DFT results

According to HSE06, Cs3YNb2O8 (P-3m1, #164) has a calculated band gap of 5.98 eV.
At the PBEsol level, YNb2B6 (P6/mmm) shows a volume per atom of 9.8 A^3/atom.
According to PET-OMAD-S (machine-learned potential), Sn3Sb2Se6 (P-31m, #162) has a volume per atom of 27.8 A^3/atom.
At the LDA level, CaFe2Si2 (I4/mmm, #139) (+2% uniaxial strain along [100]) shows a net magnetization of 0.53 Bohr magnetons per atom.
In experiments on TiPd3 (P63/mmc), the formation enthalpy is -260 kJ/mol, or -0.674 eV per atom. According to r2SCAN+SOC, TiPd3 (I4/mmm, #139) has a formation energy of -0.63 eV per atom.
According to SevenNet-l3i5 (machine-learned potential), Mn3SnGe2 (P6/mmm, #191) has an incompressibility of 81 GPa.
At the HISS+SOC level, MgZn2Te3 (Cmc2_1, #36) shows a calculated band gap of 2.58 eV.
At the r²SCAN level, In2Ga3AlP2As4 (P1, #1) shows a CBM effective mass of 0.10 m₀.
According to r²SCAN, Hf5Pt3 (P-4m2, #115) (+3% uniaxial strain along [001]) has a volume per atom of 18.8 A^3/atom.
At the WC level, Y2C (diyttrium carbide) (P-3m1, #164) shows a DOS within ~0.2 eV of E_F of 1.013 states/eV per atom and an avg. Fermi velocity v_F of 2.210 10⁵ m/s.
According to PET-OMat-S (machine-learned potential), Fe6ZnSi (P4/mmm) has a formation energy of -0.11 eV per atom.
According to r²SCAN, CsBC (P6_3/mmc, #194) (remark: doubtful) has a 589 nm refractive index of 2.828 and a 193 nm refractive index of 2.230.
At the r²SCAN level, HfW2C2 (R-3m, #166) shows a ρλ along the c-axis of 8.270 10⁻¹⁶ Ω m².
According to vdW-DF-cx, LaCuSnS3 (P2_1/m, #11) has a calculated E_g (direct) of 1.562 eV.
As measured, Ca2SnO4 (Pbam) at ambient pressure has a volume of 13.02 Å³/atom (diffraction). According to r²SCAN, Ca2SnO4 (calcium orthostannate) (Pbam, #55) (at 9 GPa) has a volume per atom of 12.3 A^3/atom.
According to r²SCAN, Na2PbSnCl6 (R3, #146) has a total (electronic + ionic) dielectric constant of 17.1.